First-principles data

With PBEsol, we obtain for TaVMoO8 (space group Cm, no. 8) (+1% [001] uniaxial strain) a theoretical energy gap of 1.06 eV. With GW (G0W0@PBE), we obtain for rutile MgF2 ((001) in-plane biaxial strain of -3.6%, no out-of-plane cell relaxation) a theoretical energy gap of 11.91 eV. Experiment gives unstrained MgF2 (P42/mnm) a band gap of 12.2 eV. With r2SCAN, we obtain for marcasite-type RuSb2 a theoretical energy gap of 0.15 eV. When it is measured, the band gap is 0.33 eV (electrical transport). Calculations on 2H-ZnS (-1.6% (0001) biaxial strain) with HSE06@PBE yield a theoretical energy gap of 3.47 eV. Experimentally, unstrained ZnS (2H, P63mc) has a band gap of 3.91 eV (2 K, gap at Gamma). With HSE06@PBE, we obtain for In2GaP3 (space group Imm2, no. 44) (-0.75% [100] uniaxial strain) a theoretical energy gap of 1.77 eV. Calculations on rhodochrosite (MnCO3) (space group R-3c, no. 167) ((0001) in-plane biaxial strain of -3%, no out-of-plane cell relaxation) with PBE yield a theoretical energy gap of 2.13 eV. Calculations on Bi2ScAlO6 (space group P4/mmm, no. 123) with PBEsol yield a theoretical energy gap of 0.88 eV. Calculations on Sb2S3 (space group Pnma, no. 62) with PBE+D3(BJ) yield a theoretical energy gap of 1.20 eV. When it is measured, the band gap is 1.7 eV (orthorhombic, 300 K). With GLLB-SC, we obtain for Sn3SiO8 (space group P2/m, no. 10) (under an applied pressure of 10 GPa) a theoretical energy gap of 4.24 eV. With PBE+D3(BJ), we obtain for WMoS2Se2 (space group Cm, no. 8) (-1.5% (100) biaxial strain) a theoretical energy gap of 0.84 eV. Measurements on WMoS2Se2 (alloy, P63/mmc) find an optical gap of 1.74 eV (nanostructure, UV-Vis absorbance). With TPSS, we obtain for InMnO3 (space group P63/mmc, no. 194) (-0.8% (0001) biaxial strain) (remark: not the ground state) a theoretical energy gap of 0.00 eV. With PW91, we obtain for AlTiCN (space group P4/mmm, no. 123) a theoretical energy gap of 0.00 eV. Calculations on a sheet of W3Se5S (+2% biaxial strain in its plane) with HSE06@PBE yield a theoretical energy gap of 1.98 eV. With PBE, we obtain for ScGaO3 (space group R32, no. 155) a theoretical energy gap of 3.65 eV. Calculations on Y3Sc2InAs6 (space group P3m1, no. 156) with LDA yield a theoretical energy gap of 0.00 eV. Calculations on SnO2 (space group P3221, no. 154) with GW (G0W0@PBEsol) yield a theoretical energy gap of 3.19 eV. In experiments on SnO2 (rutile, P42/mnm), the band gap is 3.5 eV.